In experiments on Ta (Im-3m), the bulk modulus is 200 GPa. We ran DFT (PBE) on cubic tantalum (Im-3m) and found that its bulk elastic modulus is 196 GPa. In experiments on bulk GaP (F-43m), the smallest direct gap is 2.78 eV (298 K, at zone centre). We ran HSE06@PBE on the (110) surface plane of zinc-blende gallium phosphide (15.6 Å film) and found that its calculated direct band gap is 2.465 eV. We ran DFT (PBE) on the N_i[0] defect in tetragonal Hf5CN4 (I4/m) (30-atom cell) and found that its largest host-atom relaxation distance is 0.305 Å. We ran r2SCAN meta-GGA on the (010) surface plane of orthorhombic TiPtSi2 (Pmc2_1) (9.4 Å film) (remark: doubtful: it includes the strain energy of another functional's geometry) and found that its E_surf is 1.4 J/m2. When the (100) surface of Al3PAs2 (I-4m2) (7.9 Å film) is calculated with HSE06@PBE, the calculated band-gap energy is 1.9 eV. We ran HSE06@PBE on monoclinic In3AlGa2Se6 (Cm) and found that its calculated band-gap energy is 1.5 eV. We ran DFT (PBE) on monoclinic ordered Sn1.5Ge1.5N4 (Pm) and found that its lattice parameter along the a axis is 8.491 Å, its cell length b is 3.283 Å and its cell length c is 8.535 Å. When the (110) surface plane of cubic LuReNiAl (F-43m) (6.7 Å film) is calculated with PBE+rVV10L, the electron work function is 3.9 eV. When Cl substituting for Se (site 1 of 2) in Bi3Te2Se (P3m1) (1 in 6) is calculated with DFT-LDA (remark: doubtful), the cell spin magnetic moment is 0.000 Bohr magnetons and the max. atomic spin moment m_s is 0.000 Bohr magnetons. When InGaAlAs3 (Pm) is calculated with r2SCAN+D3(BJ), the calculated band-gap energy is 0.9 eV. When triclinic ordered Mo0.5W0.5O3 (P-1) is calculated with B3LYP, the calculated band-gap energy is 3.2 eV. When WMoSe3Te (P3m1) is calculated with r2SCAN+rVV10, the calculated maximum gap around the Fermi energy is 0.704 eV and the calculated ε(lowest unoccupied) − ε(highest occupied) is 0.704 eV.